Simulation summary

Calculations on vanadium replacing molybdenum (6-fold site) in Mo9WGe6 (space group C2) (1-in-18 replacement) with MS0 yield a density of states within about 0.4 eV of the Fermi level of 0.625 states/eV per atom.
With r2SCAN, we obtain for sulfur replacing selenium (next to 4 Cu) in Cu4TeSe5 (space group Pmmn) (1-in-20 replacement) a lattice constant a of 7.709 Å, a lattice constant b of 8.256 Å, a lattice constant c of 6.533 Å, a mean distance from the doped site to its 4 nearest neighbours of 2.271 Å and a change in volume per atom of -0.839 %.
Calculations on the Zn4Au5Ge(110) surface (space group P4/mmm) (film 9.1 angstroms in thickness) with HSE06 yield a work function of 4.74 eV.
Calculations on MnY2S4 (space group Cmc2_1) with r2SCAN+rVV10 (remark: not the ground state) yield a largest spin moment on one atom of 4.470 μB.
Calculations on the NiCoFe3Mn(110) surface (space group P4mm) (film 6.9 angstroms in thickness) with PBEsol (remark: doubtful: the run may have ended in a false, metastable or unconverged electronic or spin state) yield a magnetic moment of 1.62 μB/atom.
Calculations on the Ir4Mn(110) surface (space group I4/m) (film 4.2 angstroms in thickness) with HISS (remark: not the ground state; doubtful: it includes the strain energy of another functional's geometry) yield a surface energy of 3.50 J/m2.
Calculations on the Ga4NPAs2(100) surface (space group I-42m) (film 5.3 angstroms in thickness) with HISS yield an ionization potential of 5.35 eV.
With MACE-MPA-0 (machine-learned potential), we obtain for a neutral lead vacancy (site 1 of 3) in Pb4SeTe3 (space group Pmmm) (pure-element reservoirs, 32-atom supercell) a formation energy of 1.67 eV.
Calculations on Zn2KRbP2 (space group P-3m1) with PBEsol yield a formation energy of -0.43 eV/atom.
Calculations on the InPd4Pt2(110) surface (space group C2/m) (film 10.7 angstroms in thickness) with LDA yield a density of states within about 0.2 eV of the Fermi level of 1.253 states/eV per atom.
Calculations on MoTiHf2Si2 (space group P2_1/m) with r2SCAN yield a density of states within about 0.4 eV of the Fermi level of 0.595 states/eV per atom.
Calculations on the AlIrBaO6(11-20) surface (space group P312) (film 5.1 angstroms in thickness) with r2SCAN+D3(BJ) yield an ionization potential of 6.15 eV.
With HISS, we obtain for the CuAg9(110) surface (space group P4/m) (film 9.0 angstroms in thickness) a work function of 4.10 eV.
Calculations on a neutral V vacancy (4-fold site) in V3Mn2Al2 (space group R-3m) (28-atom cell) with r2SCAN+rVV10 (remark: doubtful) yield a density of states within about 0.4 eV of the Fermi level of 0.586 states/eV per atom and a largest spin moment on one atom of 3.293 μB.
Calculations on the NiPt3(11-20) surface (space group R-3m) (film 8.2 angstroms in thickness) with HSE03 yield a calculated band gap of 0.00 eV.
Calculations on indium replacing silicon (site 8 of 8) in Ti3W2Hf3Si8 (space group Pm) (1-in-16 replacement) with r2SCAN (remark: doubtful: the cells may differ in a second way, such as a distortion that only some of them made, so their differences needn't come from the stated change) yield a density of states within about 0.4 eV of the Fermi level of 0.445 states/eV per atom.
With SevenNet-0 (machine-learned potential), we obtain for Se substituting for S (site 2 of 3) in Sc5GeS5 (space group C2/m) (1 in 20) a substitution energy of 0.39 eV.
With r2SCAN, we obtain for nickel replacing platinum (4-fold site) in CuPt3Y2Ge4 (space group C222) (1-in-9 replacement) a lattice constant a of 5.922 Å, a lattice constant b of 5.911 Å, a lattice constant c of 10.23 Å, a mean distance from the doped site to its 4 nearest neighbours of 2.370 Å and a change in volume per atom of -1.168 %.
With r2SCAN, we obtain for Nb2O2F3 (space group C2/c) a shortest distance between two atoms of 1.957 Å.
Calculations on Ag3Mg4 (space group I4/mmm) with MACE-MPA-0 (machine-learned potential) yield an elastic constant C44 of 40.70 GPa, a Poisson's ratio (Hill average) of 0.328, a longitudinal speed of sound in a polycrystal of 3.855 km/s, a transverse speed of sound in a polycrystal of 1.950 km/s and an elastic Debye temperature of 243.6 K.
Calculations on Zr2Hf2Se3STe4 (space group Cm) with rev-vdW-DF2 yield a density of states within about 0.4 eV of the Fermi level of 0.287 states/eV per atom and an energy of mixing from HfZrSe2Te2 and HfZrS2Te2 in the P-3m1 structure of 0.044 meV/atom.
Calculations on the Mo2V7(001) surface (space group C2/m) (film 8.5 angstroms in thickness) with PBEsol yield a work function of 3.80 eV.
With HSE06, we obtain for the (010) surface of ScZr5Rh6 (space group Cmmm) (20.7 Å film) a work function of 3.95 eV.
With HISS, we obtain for a (0001)-cut slab of NiBa2F6 (about 9 Å thick, orientation given in the ordered crystal's axes, with calcium in place of the outermost barium) a largest spin moment on one atom of 1.785 μB.
Calculations on Cs2Po5 (space group C2/m) with PBEsol yield an elastic Debye temperature of 98.08 K.
Calculations on InMgCa2O (space group P4/mmm) with mBEEF yield a volume of 21.3 Å³/atom.
Calculations on the ScMgS2(11-20) surface (space group R-3m) (film 10.8 angstroms in thickness) with r2SCAN+D3(BJ)-ATM yield a work function of 3.10 eV.
Calculations on a neutral zirconium antisite on the sodium site in Na2ZrF6 (sodium hexafluorozirconate) (space group P-31m) (pure-element reservoirs, 27-atom supercell) with r2SCAN yield a formation energy of 4.62 eV.
With MACE-MPA-0 (machine-learned potential), we obtain for ZnCaS2 (space group Pmmn) a volume of 20.0 Å³/atom.
With rev-vdW-DF2, we obtain for silicon replacing gallium (5-fold site) in Ga3NiPt4La2 (space group C222) (1-in-9 replacement) a density of states within about 0.4 eV of the Fermi level of 0.632 states/eV per atom.
With PBEsol, we obtain for RbDyO2 (space group R-3m) a lattice constant a of 3.461 Å, a lattice constant c of 19.32 Å, a density of 6.956 g/cm³, a mean distance to the nearest neighbour of 2.447 Å and a shortest distance between two atoms of 2.301 Å. When it is measured, a = 3.48, c = 19.4 Å (diffraction).
Calculations on the Co2Sc5(001) surface (space group C2/c) (film 9.5 angstroms in thickness) with BEEF-vdW yield a density of states within about 0.2 eV of the Fermi level of 1.084 states/eV per atom.